Calculated properties

TiO2 (P6222), at 6 GPa; PBEsol; mean atomic volume 18 A^3/atom; vs lab value: TiO2 (P42/mnm) at ambient pressure: volume = 10.41 Å³/atom (diffraction)
Ir2NiCu (P-6m2), constrained to the Co2NiCu lattice; LDA (VWN); electronic density of states near the Fermi level (within about 0.2 eV) 1.198 states/eV per atom; mean magnitude of the group velocity on the Fermi surface 2.775 10⁵ m/s
titanium orthosilicate (Cmmm); HSE06; computed energy band gap 2.6 eV
TaWN2 (P-6m2), biaxial ε∥ = -0.75%, (10-10) plane; PBE; electronic density of states near the Fermi level (within about 0.2 eV) 0.403 states/eV per atom; mean magnitude of the group velocity on the Fermi surface 5.708 10⁵ m/s
hafnium silicon selenide (P4/nmm), biaxial ε∥ = -2%, (001) plane; PET-OMat-S (machine-learned potential) (remark: doubtful: it relaxed to a cell whose proportions differ from the given one's by over 8%); minimum optical phonon frequency ω_min at the Γ point (imaginary modes negative) 70.84 cm⁻¹
2H-tungsten diselenide; r2SCAN+rVV10; computed energy band gap 1.1 eV; vs lab value: band gap = 1.2 eV (indirect)
HgTe (F-43m); PBEsol; mean atomic volume 35 A^3/atom; vs lab value: volume = 33.85 Å³/atom (diffraction)
Mg2ZnO3 (P-3m1), biaxial ε∥ = -1%, (11-20) plane; HSE06@PBE; computed energy band gap 5.1 eV